D03 AlCu3, +2% uniaxial strain along [001], other dimensions held by DFT-PBEsol (remark: without LO-TO splitting) -> highest Γ-point phonon frequency 288 cm⁻¹
W-Nb compound WNb2 (P-1, #2), on the lattice of WMo2 by DFT-r2SCAN (remark: without LO-TO splitting) -> highest Γ-point phonon frequency 279 cm⁻¹
V-Pt compound V5Pt (Cmmm, #65), on the lattice of V5Ni by DFT-r2SCAN (remark: without LO-TO splitting) -> highest Γ-point phonon frequency 328 cm⁻¹
Sr2HfO4 (Pbam), +3% biaxial strain in the (001) plane, other dimensions held by PET-OMat-S (machine-learned potential) (remark: without LO-TO splitting) -> highest Γ-point phonon frequency 580 cm⁻¹
V-Fe-Cu compound VFe2Cu (I-4m2, #119) by DFT-r2SCAN (remark: doubtful; without LO-TO splitting) -> highest Γ-point phonon frequency 292 cm⁻¹
indium gallium nitride In5GaN6 (P31m, #157) by DFT-r2SCAN (remark: without LO-TO splitting) -> highest Γ-point phonon frequency 620 cm⁻¹
magnesium cadmium zinc sulfide MgCd2ZnS4 (P-42m, #111) by DFT-r2SCAN (remark: without LO-TO splitting) -> highest Γ-point phonon frequency 341 cm⁻¹
magnesium zinc telluride MgZnTe2 (I-42d, #122), -0.5% biaxial strain in the (110) plane by HSEsol+SOC (remark: without LO-TO splitting) -> highest Γ-point phonon frequency 264 cm⁻¹
SnNa2TeO6 (R3, #146), +1% uniaxial strain along [0001] by DFT-PBEsol (remark: without LO-TO splitting) -> highest Γ-point phonon frequency 649 cm⁻¹
sodium zinc oxide Na2ZnO2 (I4/mmm, #139) by PET-OMat-S (machine-learned potential) (remark: without LO-TO splitting) -> highest Γ-point phonon frequency 724 cm⁻¹
Zn3CaSSe3 (P3m1, #156) by DFT-r2SCAN (remark: without LO-TO splitting) -> highest Γ-point phonon frequency 324 cm⁻¹
Ti-Ta-W-Al compound TiTaWAl (F-43m, #216) by EAM (force field) (remark: without LO-TO splitting) -> highest Γ-point phonon frequency 270 cm⁻¹
Cu3AsS4 (P-43m), +1.6% biaxial strain in the (001) plane by DFT-HSE06 (remark: without LO-TO splitting) -> highest Γ-point phonon frequency 350 cm⁻¹
magnesium manganese mercury selenide Mg3Mn2HgSe6 (P3m1, #156), on the lattice of Mg3Mn2HgS6 by MACE-MPA-0 (machine-learned potential) (remark: without LO-TO splitting) -> highest Γ-point phonon frequency 343 cm⁻¹
lithium titanium nitride Li2TiN2 (P-3m1, #164) by LDA+U (remark: without LO-TO splitting) -> highest Γ-point phonon frequency 700 cm⁻¹
InCuSr2O3S (P4/nmm, #129), +1.6% biaxial strain in the (001) plane by SevenNet-0 (machine-learned potential) (remark: without LO-TO splitting) -> highest Γ-point phonon frequency 572 cm⁻¹
Mg2PbO4 (Fd-3m) by DFT-PBEsol (remark: without LO-TO splitting) -> highest Γ-point phonon frequency 629 cm⁻¹
tin silicide SnSi7 (Cm, #8), +1.6% biaxial strain in the (001) plane by DFT-PBEsol (remark: without LO-TO splitting) -> highest Γ-point phonon frequency 487 cm⁻¹
alpha-WP2, -1.5% biaxial strain in the (100) plane by PET-OMat-S (machine-learned potential) (remark: without LO-TO splitting) -> highest Γ-point phonon frequency 459 cm⁻¹; vs expt.: unstrained WP2 (C2/m): highest zone-centre phonon 508 cm⁻¹ (single crystal, Raman scattering)
copper cadmium zinc sulfide Cu3CdZn2S6 (P3m1, #156) by DFT-r2SCAN (remark: without LO-TO splitting) -> highest Γ-point phonon frequency 345 cm⁻¹
Nb-Mo-Pd compound NbMoPd (P4/nmm, #129), -1% biaxial strain in the (001) plane by DFT-HSE06 (remark: without LO-TO splitting) -> highest Γ-point phonon frequency 285 cm⁻¹
chalcopyrite AlCuTe2, +1.5% biaxial strain in the (100) plane by MACE-MPA-0+D3(BJ) (machine-learned potential) (remark: without LO-TO splitting) -> highest Γ-point phonon frequency 307 cm⁻¹
lead germanide PbGe3 (I-42d, #122), on the lattice of SnGe3 by DFT-r2SCAN (remark: without LO-TO splitting) -> highest Γ-point phonon frequency 286 cm⁻¹
Sc-Ru-In compound Sc2Ru3In (Cmmm, #65) by HSE12s (remark: without LO-TO splitting) -> highest Γ-point phonon frequency 267 cm⁻¹